Calculated properties

Formula	Symmetry	Case	Functional	Remark	Result	observed
CdZn₃O₄	P-4m2, no. 115	-1% axial strain in the [001] direction	hybrid DFT (HSE06)	-	calculated direct band gap 1.839 eV; E_strained − E_unstrained 0.217 meV atom⁻¹; uniaxial stress (tension positive) -0.525 GPa	CdZn3O4 (alloy, P63mc): band gap = 2.46 eV (film, near-band-edge luminescence)
ZrInSn	Cmcm, no. 63	-	DFT (LDA)	-	mean density of states in a window of roughly ±0.2 eV centred on EF 0.523 states/eV per atom	-
Ni₃Sb	P6₃/mmc, no. 194	-	r²SCAN-L	-	formation energy -0.09 eV per atom	Ni3Sb (δ, Pmmn): formation enthalpy = -75.3 kJ/mol, or -0.195 eV/atom
LuNiSiN	P4/nmm, no. 129	-	DFT (r2SCAN)	-	calculated density 8.824 g/cm3; average distance from each atom to its closest neighbor 1.991 Å; lattice parameter a 3.568 Å; c 8.152 Å; average of the 5 shortest interatomic distances from the Lu site 2.474 Å	-
LaB2C2	I4/mcm	-	LAK	-	formation energy -0.53 eV per atom	-
Sr₂Bi₂O₇	Imma, no. 74	+1% biaxial (010) strain at constant perpendicular cell length	MACE-MPA-0 (machine-learned potential)	without LO-TO splitting	maximum zone-center phonon frequency (no LO-TO splitting) 619 cm-1	-
TaSiBi	P4/nmm, no. 129	-	DFT-PBEsol	-	bulk modulus K 128 GPa	-
Sc₈Zr₂ZnHg	I4/mmm, no. 139	+1% axial strain in the [110] direction	hybrid DFT (HSE06)	-	cell volume per atom 23.5 Å3/atom	-